Relaxed structures from a DFT study of Co on Hf's site in HfS2 (P-3m1)

They can include metastable forms and reference structures, such as a clean host or a free molecule. Learned potentials proposed many of the starting structures, and made any amorphous part.

A periodic cell (CoHf17S36, charge -1), relaxed in r2SCAN+rVV10 with forces of up to 0.10 eV/Å left:
54
Lattice="10.8913 0 0 5.4457 9.4321 0 0 0 11.7602" pbc="T T T"
Co 0.005 0.001 0.001
Hf 9.112 3.099 0.002
Hf 9.01 9.422 0.002
Hf 10.903 6.296 0.054
S 10.893 1.938 1.349
S 7.123 8.459 1.349
S 3.642 2.095 1.415
S 7.251 2.104 1.416
S 5.453 5.23 1.419
S 9.067 5.233 1.438
S 12.721 5.232 1.436
S 10.896 8.403 1.435
S 14.669 8.464 1.355
S 1.816 1.049 4.449
S 9.077 1.049 4.447
S 10.893 4.186 4.441
S 5.446 7.337 4.449
S 9.072 7.34 4.443
S 12.713 7.34 4.44
S 5.448 1.055 4.453
S 3.635 4.19 4.453
S 7.258 4.189 4.453
Hf 3.629 0.002 5.881
Hf 7.265 0 5.879
Hf 10.891 0.001 5.88
Hf 1.815 3.142 5.881
Hf 5.445 3.145 5.893
Hf 9.079 3.141 5.88
Hf 3.633 6.29 5.88
Hf 7.259 6.289 5.88
Hf 10.894 6.288 5.868
S 3.626 2.094 7.321
S 7.266 2.092 7.319
S 10.892 2.096 7.312
S 5.445 5.245 7.321
S 9.081 5.242 7.306
S 12.704 5.242 7.308
S 7.261 8.384 7.31
S 10.893 8.379 7.307
S 14.522 8.383 7.312
S 5.451 1.03 10.329
S 3.62 4.205 10.321
S 7.277 4.202 10.323
S 10.896 4.208 10.34
S 9.091 7.327 10.337
S 12.701 7.333 10.34
S 1.681 0.968 10.408
S 9.224 0.973 10.411
S 5.456 7.497 10.415
Hf 5.443 3.14 11.705
Hf 7.34 0.002 11.759
Hf 12.675 3.093 11.759
Hf 3.675 6.339 11.759
Hf 7.243 6.333 11.758

A periodic cell (CoHf17S36, charge -1, atomic moments summing to 2 μB), relaxed in r2SCAN+rVV10 with forces of up to 0.15 eV/Å left:
54
Lattice="10.8913 0 0 5.4457 9.4321 0 0 0 11.7602" pbc="T T T"
Co 0.004 0.001 0.001
Hf 9.096 3.124 0.013
Hf 12.656 3.113 0.061
Hf 10.91 6.3 0.052
Hf 9.027 9.402 0.051
S 14.659 8.461 1.311
S 10.884 2.046 1.411
S 3.651 2.102 1.438
S 7.248 2.096 1.419
S 5.444 5.229 1.411
S 9.069 5.241 1.446
S 12.743 5.275 1.44
S 7.202 8.406 1.393
S 10.935 8.397 1.444
S 9.075 1.051 4.448
S 3.635 4.189 4.45
S 7.258 4.188 4.448
S 10.893 4.189 4.441
S 5.448 7.335 4.447
S 9.074 7.338 4.444
S 12.714 7.339 4.44
S 1.817 1.051 4.45
S 5.448 1.056 4.452
Hf 0 0 5.879
Hf 3.632 0.001 5.879
Hf 7.263 0 5.879
Hf 5.446 3.146 5.89
Hf 9.078 3.146 5.878
Hf 12.706 3.147 5.88
Hf 3.634 6.286 5.878
Hf 7.261 6.285 5.879
Hf 10.894 6.287 5.868
S 3.627 2.094 7.318
S 7.265 2.094 7.315
S 10.892 2.098 7.311
S 5.445 5.244 7.318
S 9.082 5.243 7.309
S 12.705 5.243 7.309
S 7.263 8.381 7.308
S 10.893 8.378 7.307
S 14.522 8.381 7.308
S 5.411 1.037 10.319
S 3.603 4.159 10.321
S 7.277 4.191 10.316
S 9.097 7.338 10.342
S 12.695 7.33 10.325
S 9.144 1.026 10.368
S 10.903 4.205 10.351
S 5.463 7.387 10.351
S 1.687 0.972 10.451
Hf 7.319 0.031 11.711
Hf 5.435 3.134 11.71
Hf 3.692 6.319 11.7
Hf 7.251 6.307 11.749

A periodic cell (CoHf17S36, charge +1), relaxed in r2SCAN+rVV10 with forces of up to 0.11 eV/Å left:
54
Lattice="10.8913 0 0 5.4457 9.4321 0 0 0 11.7602" pbc="T T T"
Hf 5.498 3.121 0.038
Hf 7.247 6.325 0.031
Hf 3.715 6.423 0.003
Hf 9.114 9.414 0.248
S 11.155 1.697 0.887
S 9.107 5.114 1.337
S 7.405 2.114 1.375
S 5.456 5.239 1.432
S 7.039 8.35 1.399
S 3.652 2.195 1.476
S 12.699 5.298 1.468
S 10.901 8.362 1.522
S 14.558 8.402 1.451
S 1.82 1.052 4.442
S 5.451 1.063 4.448
S 9.09 1.06 4.434
S 10.894 4.189 4.433
S 9.067 7.344 4.435
S 12.72 7.345 4.432
S 3.643 4.195 4.459
S 7.262 4.201 4.456
S 5.458 7.34 4.452
Hf 0.004 0.003 5.88
Hf 3.639 0.004 5.878
Hf 7.269 0.007 5.874
Hf 1.819 3.148 5.879
Hf 5.455 3.149 5.896
Hf 9.078 3.15 5.882
Hf 3.64 6.302 5.88
Hf 7.266 6.299 5.888
Hf 10.895 6.298 5.859
S 3.629 2.094 7.327
S 7.274 2.09 7.324
S 10.896 2.099 7.319
S 5.449 5.251 7.326
S 9.091 5.251 7.31
S 12.705 5.251 7.302
S 7.268 8.401 7.327
S 10.901 8.387 7.305
S 14.522 8.394 7.308
S 7.242 4.181 10.242
S 9.155 0.853 10.344
S 3.719 4.208 10.289
S 10.969 4.265 10.281
S 12.716 7.339 10.328
S 5.453 7.357 10.313
S 5.336 1.006 10.414
S 9.048 7.464 10.393
S 1.347 1.069 10.865
Hf 9.044 3.147 11.508
Hf 7.323 0.001 11.726
Hf 12.874 3.436 11.737
Hf 10.864 6.327 11.731
Co 5.263 9.097 11.758

A periodic cell (CoHf17S36, charge +1, atomic moments summing to 1.7 μB), relaxed in r2SCAN+rVV10 with forces of up to 0.19 eV/Å left:
54
Lattice="10.8913 0 0 5.4457 9.4321 0 0 0 11.7602" pbc="T T T"
Hf 3.607 0.012 0.016
Hf 7.295 0.006 0.006
Co 10.885 0.02 0.024
Hf 5.453 3.148 0.007
Hf 3.658 6.323 0.021
Hf 7.241 6.322 0.015
Hf 10.895 6.301 0.031
S 10.907 1.916 1.348
S 3.637 2.108 1.442
S 7.274 2.096 1.434
S 5.449 5.236 1.447
S 9.071 5.232 1.44
S 12.716 5.232 1.441
S 10.898 8.404 1.448
S 7.106 8.48 1.357
S 14.671 8.466 1.373
S 1.815 1.044 4.435
S 5.448 1.049 4.446
S 9.081 1.041 4.434
S 3.635 4.186 4.442
S 7.258 4.184 4.447
S 10.895 4.177 4.418
S 5.444 7.332 4.437
S 9.073 7.334 4.425
S 12.716 7.334 4.42
Hf 10.895 6.28 5.848
Hf 1.815 3.141 5.87
Hf 5.443 3.142 5.887
Hf 9.083 3.138 5.868
Hf 3.629 6.285 5.871
Hf 7.261 6.288 5.871
Hf 5.446 9.428 5.875
Hf 9.072 9.426 5.87
Hf 12.712 9.425 5.868
S 3.619 2.087 7.316
S 7.269 2.088 7.309
S 10.895 2.092 7.309
S 5.444 5.248 7.316
S 9.084 5.24 7.293
S 12.701 5.24 7.3
S 7.258 8.383 7.31
S 10.892 8.37 7.293
S 14.524 8.379 7.31
S 5.453 1.04 10.341
S 3.641 4.204 10.333
S 7.269 4.205 10.332
S 10.899 4.201 10.342
S 12.718 7.338 10.345
S 1.677 0.971 10.418
S 9.226 0.972 10.412
S 9.069 7.348 10.353
S 5.443 7.484 10.409
Hf 1.821 3.129 11.75
Hf 9.087 3.128 11.747

A periodic cell (CoHf17S36, charge -2, atomic moments summing to 2.8 μB), relaxed in r2SCAN+rVV10 with forces of up to 0.11 eV/Å left:
54
Lattice="10.8913 0 0 5.4457 9.4321 0 0 0 11.7602" pbc="T T T"
Hf 9.123 3.076 0.001
Hf 12.667 3.078 0.003
Hf 9.003 9.429 0
Hf 10.905 6.297 0.069
S 3.643 2.1 1.427
S 7.246 2.103 1.421
S 10.896 2.082 1.423
S 5.449 5.224 1.422
S 9.071 5.237 1.419
S 12.727 5.233 1.43
S 7.247 8.394 1.415
S 10.896 8.405 1.434
S 14.551 8.396 1.405
S 1.816 1.047 4.449
S 9.078 1.049 4.45
S 10.894 4.189 4.448
S 5.449 7.34 4.447
S 9.073 7.339 4.447
S 12.713 7.339 4.446
S 5.448 1.052 4.455
S 3.634 4.19 4.457
S 7.262 4.189 4.456
Hf 0.001 0 5.881
Hf 3.63 0.002 5.88
Hf 7.266 0.001 5.883
Hf 1.814 3.139 5.886
Hf 5.448 3.143 5.896
Hf 9.079 3.141 5.883
Hf 3.638 6.291 5.878
Hf 7.259 6.289 5.881
Hf 10.893 6.291 5.868
S 3.63 2.094 7.319
S 7.266 2.094 7.319
S 10.892 2.093 7.316
S 5.447 5.241 7.318
S 9.078 5.242 7.306
S 12.708 5.241 7.305
S 7.262 8.383 7.311
S 10.893 8.383 7.308
S 14.523 8.385 7.313
S 5.45 1.028 10.325
S 9.099 1.038 10.344
S 3.614 4.202 10.325
S 7.275 4.197 10.339
S 10.897 4.213 10.334
S 9.098 7.329 10.332
S 12.7 7.33 10.328
S 5.45 7.351 10.335
S 1.795 1.035 10.353
Hf 5.437 3.139 11.687
Co 0.005 0 11.759
Hf 7.343 0 11.757
Hf 3.677 6.355 11.754
Hf 7.224 6.358 11.756

A periodic cell (CoHf17S36, charge -2, atomic moments summing to 0.6 μB), relaxed in r2SCAN+rVV10:
54
Lattice="10.8913 0 0 5.4457 9.4321 0 0 0 11.7602" pbc="T T T"
Co 0.004 0.001 0
Hf 9.11 3.099 -0.001
Hf 12.674 3.093 -0.001
Hf 3.675 6.338 -0.001
Hf 7.242 6.332 0
Hf 9.011 9.422 0.003
Hf 10.903 6.298 0.055
S 10.892 1.942 1.347
S 3.639 2.097 1.414
S 7.252 2.104 1.413
S 5.452 5.227 1.418
S 9.073 5.232 1.435
S 12.72 5.232 1.434
S 10.897 8.404 1.434
S 7.128 8.456 1.351
S 14.665 8.461 1.352
S 1.817 1.06 4.444
S 5.447 1.064 4.447
S 9.076 1.059 4.442
S 3.637 4.197 4.445
S 7.256 4.197 4.446
S 10.893 4.195 4.434
S 5.447 7.343 4.444
S 9.071 7.347 4.436
S 12.713 7.349 4.434
Hf 0 0.001 5.88
Hf 3.63 0 5.88
Hf 7.264 0.002 5.88
Hf 1.817 3.145 5.881
Hf 5.446 3.145 5.894
Hf 9.077 3.144 5.879
Hf 3.632 6.288 5.879
Hf 7.261 6.287 5.881
Hf 10.894 6.288 5.867
S 3.627 2.084 7.327
S 7.267 2.085 7.326
S 10.893 2.09 7.316
S 5.445 5.236 7.327
S 9.083 5.233 7.314
S 12.704 5.235 7.315
S 7.263 8.374 7.316
S 10.893 8.369 7.313
S 14.522 8.373 7.317
S 5.45 1.032 10.33
S 3.619 4.205 10.323
S 7.274 4.199 10.325
S 10.895 4.21 10.342
S 9.092 7.329 10.34
S 12.706 7.332 10.344
S 1.682 0.971 10.409
S 9.217 0.976 10.409
S 5.455 7.492 10.415
Hf 5.44 3.14 11.704
Hf 7.338 0.004 11.757

A periodic cell (CoHf17S36, atomic moments summing to 1.1 μB), relaxed in r2SCAN+rVV10 with forces of up to 0.22 eV/Å left:
54
Lattice="10.8913 0 0 5.4457 9.4321 0 0 0 11.7602" pbc="T T T"
Hf 3.659 6.311 0.005
Hf 10.9 6.283 0.032
Co 5.455 9.43 0.045
Hf 12.745 9.423 0.008
S 10.907 1.913 1.339
S 3.646 2.093 1.42
S 7.271 2.093 1.421
S 5.459 5.23 1.424
S 9.072 5.219 1.432
S 12.724 5.217 1.437
S 10.895 8.391 1.438
S 14.652 8.445 1.368
S 7.134 8.459 1.352
S 1.823 1.042 4.445
S 9.073 1.045 4.441
S 5.448 1.055 4.441
S 3.646 4.184 4.447
S 7.253 4.186 4.441
S 10.89 4.183 4.431
S 5.451 7.327 4.441
S 9.068 7.335 4.422
S 12.716 7.338 4.428
Hf 1.819 3.143 5.872
Hf 5.453 3.138 5.888
Hf 9.07 3.142 5.871
Hf 3.633 6.285 5.872
Hf 7.265 6.281 5.872
Hf 10.891 6.291 5.853
Hf 5.445 9.426 5.874
Hf 9.086 9.423 5.871
Hf 12.704 9.43 5.871
S 3.629 2.084 7.313
S 7.269 2.085 7.32
S 10.89 2.095 7.3
S 5.449 5.243 7.316
S 9.088 5.24 7.299
S 12.698 5.244 7.296
S 7.267 8.378 7.302
S 10.897 8.371 7.305
S 14.516 8.38 7.305
S 5.461 1.03 10.325
S 3.634 4.191 10.321
S 7.281 4.187 10.32
S 10.903 4.193 10.335
S 9.087 7.329 10.34
S 12.713 7.327 10.345
S 1.687 0.962 10.411
S 9.223 0.954 10.41
S 5.452 7.476 10.407
Hf 3.614 0.002 11.75
Hf 1.825 3.122 11.743
Hf 5.456 3.136 11.745
Hf 9.098 3.112 11.745
Hf 7.252 6.308 11.751

A periodic cell (CoHf17S36, atomic moments summing to 2.7 μB), relaxed in r2SCAN+rVV10 with forces of up to 0.14 eV/Å left:
54
Lattice="10.8913 0 0 5.4457 9.4321 0 0 0 11.7602" pbc="T T T"
Co 0.007 0.002 0.008
Hf 9.087 3.134 0.005
Hf 10.917 6.307 0.041
Hf 12.661 3.13 0.071
Hf 9.048 9.397 0.062
S 14.675 8.475 1.288
S 10.876 2.041 1.413
S 3.642 2.095 1.449
S 7.252 2.092 1.414
S 5.434 5.224 1.401
S 9.074 5.242 1.446
S 12.743 5.276 1.446
S 7.196 8.403 1.395
S 10.937 8.398 1.449
S 1.814 1.047 4.443
S 9.078 1.046 4.445
S 10.893 4.189 4.441
S 5.448 7.337 4.443
S 9.072 7.34 4.438
S 12.717 7.341 4.439
S 5.448 1.052 4.452
S 3.636 4.19 4.454
S 7.258 4.19 4.451
Hf 0 0 5.88
Hf 7.265 0.004 5.881
Hf 1.813 3.141 5.88
Hf 5.451 3.141 5.893
Hf 9.076 3.141 5.878
Hf 3.637 6.291 5.879
Hf 7.261 6.289 5.88
Hf 10.89 6.292 5.866
Hf 9.076 9.431 5.877
S 3.624 2.092 7.32
S 7.266 2.093 7.323
S 10.892 2.095 7.316
S 5.446 5.243 7.32
S 9.082 5.241 7.306
S 12.705 5.242 7.304
S 7.262 8.386 7.312
S 10.894 8.382 7.307
S 14.524 8.384 7.316
S 5.411 1.032 10.312
S 3.602 4.159 10.318
S 7.272 4.189 10.314
S 9.096 7.338 10.345
S 12.698 7.337 10.308
S 9.152 1.027 10.368
S 10.908 4.21 10.355
S 5.469 7.393 10.35
S 1.673 0.96 10.475
Hf 7.299 0.032 11.698
Hf 5.43 3.123 11.721
Hf 3.679 6.308 11.689
Hf 7.259 6.299 11.754

A periodic cell (CoHf17S36, charge +1), relaxed in r2SCAN+rVV10 with forces of up to 0.14 eV/Å left:
54
Lattice="10.8913 0 0 5.4457 9.4321 0 0 0 11.7602" pbc="T T T"
Hf 10.921 6.286 0.021
Co 5.514 9.403 0.053
S 10.927 1.898 1.258
S 14.696 8.457 1.338
S 3.659 2.095 1.411
S 7.276 2.111 1.415
S 5.476 5.227 1.412
S 9.1 5.215 1.415
S 12.756 5.209 1.402
S 7.194 8.421 1.377
S 10.925 8.389 1.424
S 1.815 1.05 4.428
S 9.087 1.048 4.427
S 5.447 1.057 4.434
S 3.636 4.188 4.444
S 7.261 4.19 4.439
S 10.899 4.181 4.422
S 5.448 7.338 4.436
S 9.073 7.34 4.419
S 12.721 7.338 4.426
Hf 10.888 6.289 5.845
Hf 0.006 0.002 5.875
Hf 7.262 0.007 5.86
Hf 1.82 3.145 5.872
Hf 5.45 3.146 5.883
Hf 9.078 3.146 5.865
Hf 3.638 6.288 5.872
Hf 7.268 6.291 5.867
Hf 9.079 9.43 5.862
S 3.627 2.087 7.31
S 7.27 2.095 7.307
S 10.892 2.098 7.307
S 5.455 5.249 7.313
S 9.085 5.244 7.295
S 12.698 5.247 7.296
S 7.266 8.387 7.3
S 10.895 8.381 7.289
S 14.521 8.389 7.301
S 5.491 1.024 10.312
S 3.666 4.194 10.289
S 7.294 4.181 10.295
S 10.915 4.186 10.313
S 9.111 7.318 10.326
S 12.743 7.335 10.329
S 1.718 0.947 10.396
S 5.49 7.474 10.376
S 9.271 0.939 10.463
Hf 1.849 3.118 11.71
Hf 5.465 3.134 11.724
Hf 9.076 3.139 11.718
Hf 3.703 6.329 11.733
Hf 7.247 6.34 11.747
Hf 9.039 9.428 11.741
Hf 7.305 0.008 11.755

A periodic cell (CoHf35S72, charge -1), relaxed in r2SCAN+rVV10:
108
Lattice="10.8913 -6.2881 -5.8801 0 12.5762 -5.8801 10.8913 6.2881 5.8801" pbc="T T T"
S 10.895 -2.106 -7.315
S 9.087 1.036 -7.306
S 12.704 1.036 -7.306
S 7.267 4.192 -7.311
S 10.895 4.188 -7.307
S 14.523 4.192 -7.311
S 5.444 7.346 -7.306
S 9.078 7.336 -7.307
S 12.713 7.337 -7.307
S 16.347 7.346 -7.306
S 3.627 10.483 -7.316
S 7.252 10.478 -7.306
S 10.895 10.476 -7.311
S 14.538 10.478 -7.306
S 18.163 10.483 -7.316
Hf 9.13 -3.232 -5.879
Hf 7.282 -0.031 -5.88
Hf 10.895 -0.034 -5.863
Hf 5.45 3.143 -5.88
Hf 9.082 3.134 -5.877
Hf 12.709 3.134 -5.877
Hf 3.617 6.316 -5.88
Hf 7.258 6.293 -5.877
Hf 10.896 6.287 -5.88
Hf 14.533 6.293 -5.877
Hf 5.421 9.447 -5.863
Hf 9.071 9.434 -5.877
Hf 12.72 9.434 -5.877
Hf 16.369 9.448 -5.862
Hf 1.769 9.517 -5.881
S 10.895 -4.358 -4.505
S 7.265 2.085 -4.452
S 14.525 2.086 -4.452
S 5.442 5.244 -4.452
S 16.349 5.244 -4.452
S 9.071 11.531 -4.452
S 12.719 11.531 -4.452
S 1.676 11.609 -4.505
S 20.115 11.609 -4.505
S 9.086 -1.081 -4.446
S 12.704 -1.081 -4.446
S 10.895 2.087 -4.444
S 9.078 5.238 -4.448
S 12.713 5.238 -4.448
S 3.609 8.405 -4.447
S 7.258 8.387 -4.444
S 10.896 8.386 -4.448
S 14.532 8.387 -4.444
S 18.181 8.404 -4.447
S 5.419 11.537 -4.446
S 16.372 11.537 -4.446
S 1.676 0.964 -1.375
S 5.418 1.036 -1.434
S 9.071 1.042 -1.428
S 12.719 1.042 -1.428
S 16.372 1.037 -1.434
S 20.115 0.964 -1.375
S 3.61 4.169 -1.434
S 7.258 4.187 -1.436
S 10.895 4.188 -1.433
S 14.532 4.187 -1.436
S 18.181 4.169 -1.434
S 5.441 7.329 -1.428
S 9.078 7.335 -1.433
S 12.712 7.335 -1.433
S 16.349 7.329 -1.428
S 7.265 10.488 -1.428
S 10.895 10.486 -1.436
S 14.525 10.488 -1.428
S 9.087 13.655 -1.434
S 12.704 13.655 -1.434
S 10.895 16.932 -1.375
Co 0.004 -0.001 0
Hf 3.533 -0.001 0
Hf 7.23 -0.001 0
Hf 10.895 -0.002 0
Hf 14.56 -0.001 0
Hf 18.257 -0.001 0
Hf 1.769 3.056 0.001
Hf 5.421 3.126 -0.018
Hf 9.071 3.139 -0.003
Hf 12.719 3.139 -0.004
Hf 16.369 3.126 -0.018
Hf 3.617 6.257 0
Hf 7.258 6.28 -0.003
Hf 10.895 6.286 -0.001
Hf 14.532 6.28 -0.003
Hf 5.449 9.431 0
Hf 9.082 9.439 -0.003
Hf 12.708 9.439 -0.003
Hf 7.282 12.604 0
Hf 10.895 12.607 -0.017
Hf 9.13 15.805 -0.001
S 3.627 2.091 1.436
S 7.252 2.095 1.426
S 10.895 2.097 1.43
S 14.538 2.095 1.426
S 18.163 2.09 1.436
S 5.444 5.228 1.426
S 9.077 5.237 1.427
S 12.713 5.237 1.427
S 16.346 5.228 1.426
S 7.267 8.381 1.43
S 10.895 8.385 1.427
S 14.523 8.381 1.43
S 9.087 11.537 1.426
S 12.704 11.537 1.426
S 10.895 14.679 1.435

A periodic cell (CoHf35S72, charge +1), relaxed in r2SCAN+rVV10:
108
Lattice="10.8913 -6.2881 -5.8801 0 12.5762 -5.8801 10.8913 6.2881 5.8801" pbc="T T T"
S 10.981 -2.032 -7.352
S 9.074 1.073 -7.322
S 12.741 1.089 -7.313
S 7.268 4.204 -7.316
S 10.893 4.212 -7.309
S 14.532 4.217 -7.314
S 5.438 7.372 -7.33
S 9.082 7.358 -7.331
S 12.706 7.358 -7.32
S 16.344 7.353 -7.309
S 7.235 10.508 -7.314
S 10.894 10.494 -7.324
S 14.532 10.494 -7.302
S 18.149 10.461 -7.32
S 3.585 10.61 -7.249
Hf 7.275 0.014 -5.864
Hf 10.877 0.061 -5.921
Hf 5.449 3.162 -5.875
Hf 9.083 3.176 -5.873
Hf 12.709 3.19 -5.887
Hf 7.261 6.306 -5.896
Hf 10.896 6.318 -5.88
Hf 14.529 6.317 -5.881
Hf 5.419 9.432 -5.893
Hf 12.715 9.449 -5.874
Hf 16.352 9.442 -5.859
Hf 9.069 9.452 -5.892
Hf 18.221 12.549 -5.896
Hf 14.559 12.573 -5.865
Hf 3.638 12.55 -5.642
S 11.152 -4.566 -4.985
S 9.133 -1.155 -4.533
S 5.455 5.258 -4.462
S 9.071 5.27 -4.45
S 3.622 8.396 -4.458
S 7.247 8.41 -4.465
S 10.88 8.409 -4.451
S 1.607 11.513 -4.467
S 9.062 11.546 -4.457
S 20.019 11.507 -4.454
S 12.725 -0.963 -4.414
S 7.282 2.087 -4.441
S 10.901 2.111 -4.449
S 14.537 2.141 -4.432
S 12.708 5.268 -4.446
S 16.34 5.26 -4.444
S 14.516 8.396 -4.438
S 18.152 8.381 -4.434
S 5.452 11.525 -4.37
S 12.703 11.543 -4.444
S 16.363 11.536 -4.433
S 3.7 4.249 -1.465
S 18.15 4.195 -1.51
S 20.06 0.861 -1.417
S 16.356 1.044 -1.42
S 9.062 1.059 -1.437
S 12.723 1.061 -1.416
S 7.274 4.204 -1.429
S 10.925 4.199 -1.428
S 14.556 4.191 -1.413
S 9.104 7.348 -1.433
S 12.738 7.335 -1.427
S 16.364 7.33 -1.421
S 5.481 7.369 -1.448
S 7.281 10.49 -1.435
S 10.91 10.478 -1.44
S 14.541 10.482 -1.434
S 9.078 13.619 -1.445
S 12.705 13.645 -1.446
S 10.853 16.798 -1.427
S 5.329 1.04 -1.347
S 1.366 1.085 -0.897
Hf 19.944 3.134 -0.24
Hf 7.271 0.016 -0.015
Hf 10.91 0.009 -0.004
Hf 16.354 3.119 0.014
Hf 5.508 3.159 0.043
Hf 9.104 3.163 -0.006
Hf 12.727 3.15 0.018
Hf 1.985 3.433 -0.001
Hf 7.303 6.31 0.006
Hf 10.918 6.303 0.002
Hf 14.546 6.29 0.014
Hf 3.713 6.428 0.001
Hf 9.102 9.45 0.001
Hf 12.721 9.444 -0.004
Hf 5.486 9.497 0
Hf 7.285 12.613 0.001
Hf 10.897 12.59 -0.02
Hf 14.506 12.603 -0.013
Hf 9.094 15.745 0
Hf 12.654 15.761 0.015
Co 10.714 18.548 0.001
S 7.288 2.104 1.443
S 10.902 2.106 1.438
S 18.293 2.119 1.369
S 9.097 5.249 1.43
S 16.38 5.229 1.436
S 5.468 5.287 1.433
S 7.282 8.403 1.434
S 10.915 8.392 1.441
S 14.537 8.391 1.446
S 9.092 11.539 1.43
S 12.718 11.54 1.423
S 10.882 14.656 1.44
S 14.562 2.105 1.452
S 3.645 2.203 1.472
S 12.727 5.253 1.454

A periodic cell (CoHf35S72, charge -2, atomic moments summing to 2.8 μB), relaxed in r2SCAN+rVV10:
108
Lattice="10.8913 -6.2881 -5.8801 0 12.5762 -5.8801 10.8913 6.2881 5.8801" pbc="T T T"
S 10.892 -2.094 -7.319
S 9.083 1.044 -7.31
S 12.703 1.043 -7.31
S 7.263 4.192 -7.313
S 10.893 4.189 -7.312
S 14.523 4.192 -7.313
S 5.446 7.342 -7.31
S 9.075 7.337 -7.311
S 12.711 7.337 -7.311
S 16.34 7.343 -7.31
S 3.633 10.478 -7.318
S 7.256 10.477 -7.31
S 10.893 10.479 -7.313
S 14.53 10.477 -7.31
S 18.153 10.479 -7.319
Hf 9.131 -3.236 -5.882
Hf 7.281 -0.033 -5.881
Hf 10.893 -0.032 -5.86
Hf 5.447 3.144 -5.881
Hf 9.076 3.133 -5.881
Hf 12.71 3.133 -5.881
Hf 3.613 6.321 -5.88
Hf 7.252 6.292 -5.881
Hf 10.893 6.288 -5.887
Hf 14.534 6.292 -5.881
Hf 5.419 9.448 -5.86
Hf 9.069 9.439 -5.881
Hf 12.717 9.438 -5.881
Hf 16.367 9.448 -5.861
Hf 1.764 9.524 -5.88
S 7.262 2.095 -4.453
S 14.524 2.095 -4.454
S 5.446 5.24 -4.453
S 9.078 5.24 -4.453
S 12.709 5.24 -4.453
S 16.341 5.241 -4.453
S 10.893 8.384 -4.453
S 9.076 11.529 -4.453
S 12.71 11.529 -4.454
S 19.977 11.532 -4.45
S 10.892 -4.2 -4.449
S 9.075 -1.051 -4.448
S 12.711 -1.05 -4.448
S 10.893 2.097 -4.447
S 3.628 8.383 -4.448
S 7.264 8.383 -4.447
S 14.523 8.384 -4.447
S 18.158 8.384 -4.448
S 1.809 11.531 -4.448
S 5.446 11.531 -4.448
S 16.341 11.532 -4.449
S 1.808 1.043 -1.432
S 5.445 1.044 -1.433
S 9.076 1.046 -1.429
S 12.71 1.046 -1.429
S 16.34 1.045 -1.434
S 19.977 1.044 -1.434
S 3.628 4.193 -1.434
S 7.264 4.193 -1.435
S 10.893 4.192 -1.429
S 14.522 4.193 -1.435
S 18.157 4.193 -1.434
S 5.446 7.336 -1.429
S 9.078 7.336 -1.429
S 12.708 7.337 -1.429
S 16.34 7.336 -1.429
S 7.263 10.482 -1.428
S 10.893 10.478 -1.435
S 14.524 10.482 -1.428
S 9.075 13.626 -1.434
S 12.711 13.626 -1.433
S 10.894 16.776 -1.433
Co 0.002 0 -0.001
Hf 3.524 -0.002 0
Hf 7.224 0 -0.001
Hf 10.893 0 -0.001
Hf 14.562 0 -0.001
Hf 18.261 0 -0.002
Hf 1.762 3.052 -0.001
Hf 5.419 3.128 -0.022
Hf 9.07 3.137 -0.001
Hf 12.716 3.137 -0.001
Hf 16.366 3.128 -0.022
Hf 3.613 6.255 -0.001
Hf 7.253 6.285 -0.001
Hf 10.893 6.289 0.005
Hf 14.533 6.284 -0.001
Hf 5.447 9.432 -0.001
Hf 9.076 9.443 -0.001
Hf 12.71 9.443 0
Hf 7.282 12.609 -0.001
Hf 10.893 12.608 -0.021
Hf 9.132 15.812 -0.001
S 3.633 2.097 1.436
S 7.256 2.099 1.428
S 10.893 2.096 1.431
S 14.53 2.099 1.428
S 18.152 2.097 1.436
S 5.447 5.233 1.428
S 9.076 5.239 1.429
S 12.71 5.238 1.429
S 16.339 5.233 1.428
S 7.263 8.384 1.431
S 10.893 8.387 1.43
S 14.523 8.384 1.431
S 9.083 11.532 1.428
S 12.702 11.532 1.429
S 10.893 14.67 1.436
